[DFT (LDA)] cubic antiperovskite BrK3O, compare: mixture: volume in LDA = 25.62 Å³ per atom, formation energy in LDA = -1.474 eV per atom
[DFT (LDA)] Ag2CaGe2 (#139), compare: mixture: volume in LDA = 19.11 Å³ per atom, formation energy in LDA = -0.373 eV per atom; vs experiment: volume = 20.49 Å³/atom (diffraction)
[DFT (LDA)] Hf5Os4Ta (#123), compare: mixture: volume in LDA = 16.83 Å³ per atom, formation energy in LDA = -0.511 eV per atom
[DFT (LDA)] BeGeP2 (#122), compare: mixture: volume in LDA = 16.85 Å³ per atom, formation energy in LDA = -0.288 eV per atom